Simulation summary

compound & symmetry & system & functional & remark & result & measured \\
\hline
HfSSe & #12 & atomically thin sheet, 2 layers & optB88-vdW & - & reciprocal of the direction-averaged inverse hole effective mass 0.210 m_0 & - \\
RbKSeBr3Cl3 & R3m & - & PBE+D3(BJ) & doubtful & reciprocal of the direction-averaged inverse hole effective mass 1.363 m_0 & - \\
ordered Al0.25In0.5Ga0.25Te0.25Se0.75 & #8 & - & LDA & - & reciprocal of the direction-averaged inverse hole effective mass 0.160 m_0 & - \\
WS2 & P63/mmc & - & LDA & - & reciprocal of the direction-averaged inverse hole effective mass 0.630 m_0 & WS2 (single layer, P63/mmc): hole mass = 0.39 m_e (monolayer, film, 300 K, parabolic fit of ARPES bands) \\
lead nickel tungsten oxide Pb2NiWO6 & #225 & - & r²SCAN & doubtful & reciprocal of the direction-averaged inverse hole effective mass 0.712 m_0 & - \\
Sn2AsBr & #31 & - & GGA-PBE & - & reciprocal of the direction-averaged inverse hole effective mass 0.299 m_0 & - \\
barium tantalum oxide Ba3Ta2O8 & #166 & - & GGA-PBEsol & doubtful & reciprocal of the direction-averaged inverse hole effective mass 2.453 m_0 & - \\
YScF6 & Fm-3m & - & LDA & doubtful & reciprocal of the direction-averaged inverse hole effective mass 4.034 m_0 & - \\
Sb3As5O12 & #1 & - & rSCAN & - & reciprocal of the direction-averaged inverse hole effective mass 2.774 m_0 & - \\
ordered CsYHgSe1.5S1.5 & #8 & - & r²SCAN & doubtful & reciprocal of the direction-averaged inverse hole effective mass 0.556 m_0 & - \\
SiGe3N4O2 & P1 & - & RPBE & doubtful & reciprocal of the direction-averaged inverse hole effective mass 2.333 m_0 & - \\
Al3In3WO12 & R3 & - & r²SCAN & doubtful & reciprocal of the direction-averaged inverse hole effective mass 6.895 m_0; ΔH_mix relative to Al6WO12 (R-3) and In6WO12 (R-3) 53.91 meV/atom & - \\
3C-AlN & - & - & revTPSS & - & reciprocal of the direction-averaged inverse hole effective mass 0.636 m_0 & - \\
yttrium aluminum oxide YAlO3 & #155 & - & GGA-PBE & doubtful & reciprocal of the direction-averaged inverse hole effective mass 1.721 m_0 & - \\
Al5GaNP2As3 & #8 & - & r²SCAN & - & reciprocal of the direction-averaged inverse hole effective mass 0.307 m_0; ΔH_mix relative to Ga6NP2As3 (Cm) and Al6NP2As3 (Cm) 24.12 meV/atom & - \\
In2GaAl3Sb5As & Cm & - & mBJ & - & reciprocal of the direction-averaged inverse hole effective mass 0.161 m_0 & - \\
ZnGa2S4 & R-3m & sheet, 2 layers & PBE+D3(BJ) & - & reciprocal of the direction-averaged inverse hole effective mass 0.597 m_0 & - \\
MgTiSnO5 & Cmc21 & - & LDA & doubtful & reciprocal of the direction-averaged inverse hole effective mass 1.662 m_0 & - \\
ZnIn2Te4 & I-42m & - & PBE+D3(BJ) & - & reciprocal of the direction-averaged inverse hole effective mass 0.164 m_0 & - \\
AuAsP2Se7 & C2 & - & PBE+D3(BJ) & doubtful & reciprocal of the direction-averaged inverse hole effective mass 0.748 m_0 & - \\
B6P4SbAs & C222 & - & GGA-PBEsol & - & reciprocal of the direction-averaged inverse hole effective mass 0.268 m_0; Hill-averaged shear modulus GH 136.8 GPa; Hill-averaged Young's modulus 315.1 GPa; highest Γ-point phonon frequency of the simulation cell 768.2 1/cm; ΔH_mix relative to B3P2As (I-4m2) and B3P2Sb (I-4m2) 7.669 meV/atom; Poisson's ratio (Voigt–Reuss–Hill average) 0.152 & - \\
ordered InTe0.25S0.25Se0.5 & #8 & - & PBE+D4 & doubtful: the gap is so narrow that the bands may be inverted & reciprocal of the direction-averaged inverse hole effective mass 0.080 m_0 & - \\
GeSb2Se2Te2 & #160 & - & LDA & - & reciprocal of the direction-averaged inverse hole effective mass 0.163 m_0 & - \\
BaSrScTaO6 & #216 & - & r²SCAN & doubtful & reciprocal of the direction-averaged inverse hole effective mass 1.301 m_0 & - \\